Simulation summary

| Crystal | Symmetry | Case | lab value | Functional | Remark | Result |
|---|---|---|---|---|---|---|
| palladium indium arsenide (Pd3In2As) | Cmc2_1 | (100) surface plane, 17.4 Å thick film | - | PET-OMat-S (machine-learned potential) | doubtful: the cells may differ in a second way, such as a distortion that only some of them made, so their differences needn't come from the stated change | surface energy 0.73 J/m2 |
| (100)-oriented intermetallic Hf2Al surface | I4/mcm | 6.8 Å thick film | - | BLYP | - | work function 2.72 eV |
| intermetallic SrPtGa | P-6m2 | - | - | r2SCAN meta-GGA | - | density of states within about 0.4 eV of the Fermi level 0.604 states/eV per atom |
| (010)-oriented intermetallic CaMgCu surface | P2_1/c | 8.5 Å thick film | - | r2SCAN meta-GGA | - | mean distance to the nearest neighbour 2.662 Å; distance between the film's outermost nuclei 7.028 Å; shortest distance between two atoms 2.396 Å |
| (0001)-oriented hexagonal niobium disilicide surface | - | 13.1 Å thick film | - | r2SCAN meta-GGA | - | mean distance to the nearest neighbour 2.569 Å; distance between the film's outermost nuclei 11.02 Å; shortest distance between two atoms 2.545 Å |
| tin germanide (Sn7Ge9) | P1 | antimony substituting for germanium (site 9 of 9), 1 in every 18 substituted | - | r2SCAN meta-GGA | - | lattice constant a 4.333 Å; lattice constant b 7.469 Å; lattice constant c 14.80 Å; mean distance from the doped site to its 4 nearest neighbours 2.817 Å; change in volume per atom 1.970 % |
| intermetallic Ti3Pd4 | R-3 | neutral palladium-site vacancy (14-fold site), 28-atom supercell | - | HISS | - | density of states within about 0.4 eV of the Fermi level 0.531 states/eV per atom |
| monoclinic ferric arsenate | - | - | - | OFR2 | not the ground state | net magnetic moment 0.83 μB/atom |
| intermetallic Mo3Cu4Al4 | Cm | - | - | GGA-PBEsol | - | density of states within about 0.4 eV of the Fermi level 0.529 states/eV per atom |
| (11-20)-oriented In2Al2NP3 surface | P3m1 | 7.7 Å thick film | - | r²SCAN+D4 | - | ionization energy 5.62 eV |
| HfCo6Ge4Si2 | P312 | - | - | HSE06 hybrid DFT | doubtful: the cells may differ in a second way, such as a distortion that only some of them made, so their differences needn't come from the stated change | density of states within about 0.4 eV of the Fermi level 0.309 states/eV per atom |
| potassium cadmium zinc arsenide (KCd2Zn2As3) | R-3m | (11-20) surface plane, 4.2 Å thick film | - | HSE06 hybrid DFT | - | theoretical smallest direct gap 1.935 eV |
| hafnium vanadium antimonide (Hf6VSb2) | P31m | neutral carbon in an interstitial position, 27-atom supercell | - | SCAN+rVV10 | - | density of states within about 0.4 eV of the Fermi level 0.701 states/eV per atom |
| stishovite (silica) | - | - | optical gap 8.75 eV (single crystal, 290 K, optical absorption threshold) | HSE06 hybrid DFT | - | theoretical widest gap near the Fermi level 7.771 eV; theoretical gap between filled and empty levels 7.771 eV |
| intermetallic La4AgIn | P4/mmm | - | - | optB86b-vdW | doubtful: it includes the strain energy of another functional's geometry | formation energy -0.24 eV/atom |
| (001)-oriented intermetallic Ti4Pd4Zn surface | I4/mmm | 7.6 Å thick film | - | r2SCAN meta-GGA | - | work function 4.08 eV |